Within r²SCAN+D3(BJ)-ATM, Li substituting for Al in chalcopyrite CuAlSe2 (space group I-42d) (1 in 8) is found to have a calculated widest gap near the Fermi level of 1.704 eV and a calculated gap between filled and empty levels of 0.000 eV. Experiment gives undoped CuAlSe2 (chalcopyrite, I-42d) a band gap of 2.7 eV (298 K).
Within hybrid DFT (HSE06), Ni-site Pt (Pt_Ni) in Mg₂NiO₄ (space group Imma) (1-in-4 replacement) is found to have a calculated widest gap near the Fermi level of 1.455 eV and a calculated gap between filled and empty levels of 1.455 eV.
Ba₃OS₂ (space group P3̄m1) was studied in WC, where its calculated widest gap near the Fermi level equals 1.924 eV and its calculated gap between filled and empty levels equals 1.924 eV.
FrInO₂ (space group I4̄2d) was studied in hybrid DFT (HSE06), where its calculated widest gap near the Fermi level equals 3.096 eV and its calculated gap between filled and empty levels equals 3.096 eV.
O-site S (S_O) (site 8 of 8) in MgZn₃W₄O₁₆ (space group P2) (1-in-32 replacement) was studied in DFT (PBEsol), where its calculated widest gap near the Fermi level equals 1.962 eV and its calculated gap between filled and empty levels equals 1.962 eV.
A neutral O interstitial in GeSiO4 (space group P-421m) (24-atom cell) was studied in B3LYP, where its calculated widest gap near the Fermi level equals 5.507 eV and its calculated gap between filled and empty levels equals 5.507 eV.
Within hybrid DFT (HSE06), Al₃AsSb₂ (space group P6₃mc) is found to have a calculated widest gap near the Fermi level of 0.985 eV and a calculated gap between filled and empty levels of 0.985 eV.
Ag-site Zn (Zn_Ag) in silver carbonate (Ag₂CO₃) (space group P2₁/m) (1-in-12 replacement) was studied in DFT (PBEsol), where its calculated widest gap near the Fermi level equals 0.341 eV and its calculated gap between filled and empty levels equals 0.000 eV. In the lab, undoped Ag2CO3 (monoclinic, P21/m) shows a band gap of 2.5 eV.
Within DFT (r2SCAN), Si-site Sn (Sn_Si) in wurtzite-derived zinc silicon nitride (1-in-8 replacement) is found to have a calculated widest gap near the Fermi level of 3.304 eV and a calculated gap between filled and empty levels of 3.304 eV.
The neutral H interstitial (Hᵢ) in Na₂Nb₂Se₃S (space group P3m1) (32-atom simulation cell) was studied in hybrid DFT (HSE06), where its calculated widest gap near the Fermi level equals 0.776 eV and its calculated gap between filled and empty levels equals 0.000 eV.
Within RS-DDH, In-site Tl (Tl_In) in ZrAuIn (space group F4̄3m) (1-in-8 replacement) is found to have a calculated widest gap near the Fermi level of 0.574 eV and a calculated gap between filled and empty levels of 0.574 eV.
Within DFT (PBEsol), a neutral Ag antisite on the Te site (Ag_Te) in Rb₂Ag₂SeTe (space group P6̄m2) (24-atom simulation cell) (remark: doubtful) is found to have a calculated widest gap near the Fermi level of 0.567 eV.
Pb-site Fe (Fe_Pb) (site 2 of 2) in red lead (Pb₃O₄) (space group Pbam) (1-in-12 replacement) was studied in hybrid DFT (HSE06), where its calculated widest gap near the Fermi level equals 1.586 eV, its calculated gap between filled and empty levels equals 1.586 eV, its net spin moment of the cell equals 4 μB and its largest spin moment on one atom equals 3.438 μB. When undoped Pb3O4 (P42/mbc) is measured, the band gap is 2.1 eV (powder, optical).
chalcopyrite copper gallium telluride was studied in r²SCAN+D3(BJ)-ATM, where its calculated widest gap near the Fermi level equals 0.791 eV and its calculated gap between filled and empty levels equals 0.791 eV. In experiments on it, the band gap is 1.24 eV (chalcopyrite, direct).
Ga-site Si (Si_Ga) (site 1 of 3) in a sheet of InGa₃Se₄ (8.33% Si substitution) was studied in hybrid DFT (HSE06), where its calculated widest gap near the Fermi level equals 2.209 eV and its calculated gap between filled and empty levels equals 0.000 eV.
Within r²SCAN+rVV10, Cd3SeTe2 (space group P2) is found to have a calculated widest gap near the Fermi level of 0.941 eV and a calculated gap between filled and empty levels of 0.941 eV.
Within r²SCAN+rVV10, Sn-site Sb (Sb_Sn) (site 2 of 2) in Sn₂BiTaO₆ (space group R3) (1-in-8 replacement) is found to have a calculated widest gap near the Fermi level of 2.207 eV and a calculated gap between filled and empty levels of 0.000 eV.
Sr substituting for Ba in Ba2Sc2O5 (space group Pbam) (1 in 8) was studied in DFT (PBEsol), where its calculated widest gap near the Fermi level equals 2.788 eV and its calculated gap between filled and empty levels equals 2.788 eV.
A neutral Br antisite on the I site (Br_I) in Mn₂Cl₂BrI (space group Cm) (24-atom simulation cell) was studied in DFT-LDA, where its calculated widest gap near the Fermi level equals 0.935 eV and its calculated gap between filled and empty levels equals 0.935 eV.
Within WC, InAl₂P₃ (space group P3m1) is found to have a calculated widest gap near the Fermi level of 1.149 eV and a calculated gap between filled and empty levels of 1.149 eV.
hafnon (hafnium silicate) was studied in hybrid DFT (HSE06), where its calculated widest gap near the Fermi level equals 7.229 eV and its calculated gap between filled and empty levels equals 7.229 eV. Experimentally, HfSiO4 (amorphous) has a band gap of 6.0 eV.
A neutral Cs-site vacancy (V_Cs) in CsTlIn₂I₄ (space group P2/m) (32-atom simulation cell) was studied in hybrid DFT (HSE06), where its calculated widest gap near the Fermi level equals 1.264 eV, its calculated gap between filled and empty levels equals 0.736 eV, its net spin moment of the cell equals 1 μB and its largest spin moment on one atom equals 0.360 μB.
Within GW (G0W0 from r²SCAN), O-site P (P_O) (3-fold site) in tilasite (CaMgAsO₄F) (12.5% P substitution) (remark: doubtful) is found to have a calculated widest gap near the Fermi level of 2.424 eV.
Within DD-r²SCANH, a neutral As antisite on the Ga site (As_Ga) (next to 2 P and 2 Sb) in Ga₄P₂AsSb (space group P4̄m2) (32-atom simulation cell) is found to have a calculated widest gap near the Fermi level of 0.381 eV and a calculated gap between filled and empty levels of 0.381 eV.